First-principles data

## Zn$_3$Te$_2$S [Cmc2$_1$, no. 36]
DD-RSH-CAM with spin-orbit coupling results
theoretical electronic band gap: 2.82 eV

## Zn$_5$Ga$_9$Ge$_5$BN$_{20}$ [I$\bar{4}$, no. 82]
r2SCAN meta-GGA results
theoretical electronic band gap: 2.23 eV

## HfF$_4$ [I4/mmm, no. 139]
HSE06 hybrid DFT results
theoretical electronic band gap: 7.36 eV

## Fe$_2$Co [Cmcm, no. 63]
r2SCAN meta-GGA results
theoretical electronic band gap: 0.00 eV

## Ca$_3$LaHfTa$_3$O$_{14}$ [R$\bar{3}$m, no. 166]
G0W0 with spin-orbit coupling results
theoretical electronic band gap: 4.87 eV

## Ag6Al7O12 [C2/m]
r2SCAN meta-GGA results
theoretical electronic band gap: 0.00 eV

## β-TaON
r2SCANh results
theoretical electronic band gap: 3.07 eV
measured: band gap = 2.5 eV (approximate value)

## MgPdF$_6$ [R$\bar{3}$, no. 148]
DD-r2SCANH with spin-orbit coupling results
theoretical electronic band gap: 6.63 eV

## Mg$_2$PbBi$_2$ [P$\bar{3}$m1, no. 164]
HSE06 with spin-orbit coupling results
theoretical electronic band gap: 0.00 eV

## Bi2Te2Se [R-3m]
HSE06+D3 results
theoretical electronic band gap: 0.39 eV
measured: band gap = 0.26 eV (tetradymite, rhombohedral, powder, 300 K, diffuse reflectance FT-IR)

## V$_3$S$_5$ [C2/m, no. 12]
HSE06 hybrid DFT results
theoretical electronic band gap: 0.00 eV

## KLi$_2$TaTe$_4$ [I$\bar{4}$2m, no. 121]
HSE06+D3 results
theoretical electronic band gap: 1.61 eV

## Zn$_3$InPS$_3$ [R3m, no. 160]
r2SCAN+rVV10 results
theoretical electronic band gap: 1.79 eV

## In$_2$AlSb$_3$ [I$\bar{4}$m2, no. 119]
HSE06 hybrid DFT results
theoretical electronic band gap: 0.93 eV

## BaNiP2 [Pmma]
DD-RSH-CAM with spin-orbit coupling results
theoretical electronic band gap: 1.09 eV

## Cu3Ta7O19 [P63/m]
HSE06 hybrid DFT results
theoretical electronic band gap: 2.45 eV

## CaGe2S2 [R-3m]
r2SCAN+rVV10 results
theoretical electronic band gap: 0.00 eV

## HgW$_6$O$_{18}$ [P6, no. 168]
HSE06 hybrid DFT results
theoretical electronic band gap: 1.09 eV

## Nd$_2$Te$_3$ [Pnma, no. 62]
r2SCAN+rVV10 results
remark: 4f levels left out
theoretical electronic band gap: 0.14 eV
measured: Nd2Te3 (phase not stated): band gap = 0.8 eV

## Na3MgBiSe [Cc]
HSE06 hybrid DFT results
theoretical electronic band gap: 1.08 eV

## Cs$_2$NaNi$_3$RhTe$_6$ [R$\bar{3}$m, no. 166]
HSE06 hybrid DFT results
theoretical electronic band gap: 1.07 eV

## Zn$_2$AuGaSe$_4$ [I$\bar{4}$2m, no. 121]
HSE06 hybrid DFT results
theoretical electronic band gap: 1.33 eV

## HgGaAlSiAs$_4$ [Pc, no. 7]
r2SCAN+rVV10 results
theoretical electronic band gap: 1.18 eV

## Li$_2$Ta$_2$TeO$_9$ [R3c, no. 161]
HSE06 hybrid DFT results
theoretical electronic band gap: 4.73 eV

## Se$_5$S [C2, no. 5]
HSE06 hybrid DFT results
theoretical electronic band gap: 1.80 eV

## CsSn$_2$GeSb$_3$ [Pnma, no. 62]
HSE06 hybrid DFT results
theoretical electronic band gap: 0.62 eV

## La$_2$ZnSnO$_6$ [P2$_1$/c, no. 14]
HSE06 hybrid DFT results
theoretical electronic band gap: 4.74 eV

## Hg$_3$GeTe$_5$ [C222$_1$, no. 20]
HSE06 hybrid DFT results
theoretical electronic band gap: 0.89 eV

## Y$_2$MgZrS$_6$ [P2$_1$/c, no. 14]
HSE06 hybrid DFT results
theoretical electronic band gap: 2.44 eV

## Ti3Nb3W2O16 [C2/m]
optB86b-vdW results
theoretical electronic band gap: 0.00 eV

## Ti2O2N [C2/m]
DFT (PBEsol) results
theoretical electronic band gap: 0.00 eV

## Li$_6$BeO$_4$ [C2/c, no. 15]
HSE06 hybrid DFT results
theoretical electronic band gap: 7.20 eV